Al2BaO8Zr2 (P-3, #147)
functional: evGW0@PBEsol
calculated lowest direct band-gap energy E_dir: 6.573 eV

La4Mg4N4O3S (Cm, #8), +1.5% biaxial strain in the (001) plane
functional: PBEsol+D3
calculated lowest direct band-gap energy E_dir: 0.898 eV

ordered Na0.8Li0.2I (R-3m, #166), +2% biaxial strain in the (11-20) plane
functional: BLYP
calculated lowest direct band-gap energy E_dir: 3.834 eV

Be2HgSe5Zn2 (R3m, #160)
functional: hybrid DFT (HSE06)
calculated lowest direct band-gap energy E_dir: 1.549 eV

S2Sn (P21/c, #14)
functional: GW (G0W0 from r²SCAN)
calculated lowest direct band-gap energy E_dir: 3.245 eV
lab value: S2Sn (CdI2 type (C6), P-3m1): smallest direct gap 2.88 eV (direct transition, optical absorption)

AlO6ScZn3 (R3m, #160), at 4.5 GPa
functional: evGW0@r²SCAN
calculated lowest direct band-gap energy E_dir: 4.586 eV

Ga2Li2O3Te (C2, #5)
functional: hybrid DFT (HSE06)
calculated lowest direct band-gap energy E_dir: 3.021 eV
orientationally averaged effective hole mass (harmonic average): 1.357 mₑ

Bi2Sb2SeTe5 (Cm, #8), +3% shear strain between [100] and [010]
functional: DFT (LDA)
calculated lowest direct band-gap energy E_dir: 0.196 eV

AlGa7Se7Te (P3m1, #156)
functional: rev-vdW-DF2
calculated lowest direct band-gap energy E_dir: 0.491 eV

Cd3Se5Sn3Te (P3m1, #156), on the lattice of Sn3Ge3Se5Te
functional: M06-SX
remark: doubtful: the gap is so narrow that the bands may be crossed or inverted
calculated lowest direct band-gap energy E_dir: 0.601 eV

Ba2ZnF6 (I4/mmm), -1% biaxial strain in the (110) plane
functional: DD-RSH-CAM
calculated lowest direct band-gap energy E_dir: 11.36 eV

F9GaSc2 (P-3m1, #164), -3.6% uniaxial strain along [0001], other dimensions held
functional: hybrid DFT (HSE06)
calculated lowest direct band-gap energy E_dir: 9.262 eV
axial stress under uniaxial loading (tensile positive): -5.082 GPa

CaO8Sb2Sn (Cmmm, #65)
functional: B3PW91
calculated lowest direct band-gap energy E_dir: 2.711 eV

ordered Sc0.6Ga0.4N (I-4m2, #119)
functional: hybrid DFT (HSE06)
calculated lowest direct band-gap energy E_dir: 3.221 eV

Cu2S3Zr (P21/m, #11)
functional: DFT (r2SCAN)
calculated lowest direct band-gap energy E_dir: 0.750 eV

Hg3Mg2S4Se (Imm2, #44)
functional: DD-r²SCANH
calculated lowest direct band-gap energy E_dir: 1.594 eV

Ba3O9Te2 (R-3m, #166)
functional: DFT (PBEsol)
calculated lowest direct band-gap energy E_dir: 0.178 eV

ScGaBr6 (Fm-3m), on the lattice of YGaBr6
functional: LAK
calculated lowest direct band-gap energy E_dir: 0.803 eV

KCO2H (Cmcm, #63)
functional: DFT (PBEsol)
calculated lowest direct band-gap energy E_dir: 4.173 eV

Ba2BiO6Ta (C2/m, #12), -4.5% uniaxial strain along [010], other dimensions held
functional: DFT (PBEsol)
calculated lowest direct band-gap energy E_dir: 2.132 eV
lab value: Ba2BiO6Ta (R-3): band gap 3.2 eV (film, 40 nm, optical absorption)

ordered Mg0.25Cd0.75S (I-42m, #121)
functional: DFT (PBEsol)
calculated lowest direct band-gap energy E_dir: 1.546 eV

HfSSe7Sn3 (Cm, #8)
functional: HISS
calculated lowest direct band-gap energy E_dir: 1.185 eV

C2Mg (P42/mnm, #136), +1.6% biaxial strain in the (001) plane, other dimensions held
functional: MGGAC
calculated lowest direct band-gap energy E_dir: 3.676 eV

C17H15NS4 (P1, #1)
functional: DSH
calculated lowest direct band-gap energy E_dir: 2.615 eV

C17H22B10 (P-1), at 1 GPa
functional: DFT (LDA)
calculated lowest direct band-gap energy E_dir: 2.038 eV

Lu5N3O3 (Pmm2, #25)
functional: hybrid DFT (HSE06)
calculated lowest direct band-gap energy E_dir: 3.607 eV

MgAgAlSe3 (Cm), -2% uniaxial strain along [010]
functional: hybrid DFT (HSE06)
calculated lowest direct band-gap energy E_dir: 1.917 eV
orientationally averaged effective hole mass (harmonic average): 0.856 mₑ
strain energy Es: 1.816 meV per atom
axial stress under uniaxial loading (tensile positive): -1.158 GPa

I2Yb (Pnnm, #58)
functional: SOGGA11-X
remark: 4f levels left out
calculated lowest direct band-gap energy E_dir: 6.302 eV

CuO4RbW (I-4, #82), +3% biaxial strain in the (001) plane, other dimensions held
functional: DD-r²SCANH
calculated lowest direct band-gap energy E_dir: 4.792 eV

C20H8N2S4 (P21, #4), at 3 GPa
functional: HSE06+D3(BJ)
calculated lowest direct band-gap energy E_dir: 2.345 eV
orientationally averaged effective hole mass (harmonic average): 1.411 mₑ

Ca2InLaS4 (P2/m, #10), +2.4% biaxial strain in the (001) plane
functional: r²SCAN0
calculated lowest direct band-gap energy E_dir: 2.058 eV

BaS (Pm-3m), at 1.5 GPa
functional: GLLB-SC
calculated lowest direct band-gap energy E_dir: 3.494 eV
lab value: BaS (NaCl type, Fm-3m) at ambient pressure: smallest direct gap 3.94 eV (single crystal, 2 K, direct gap at X point)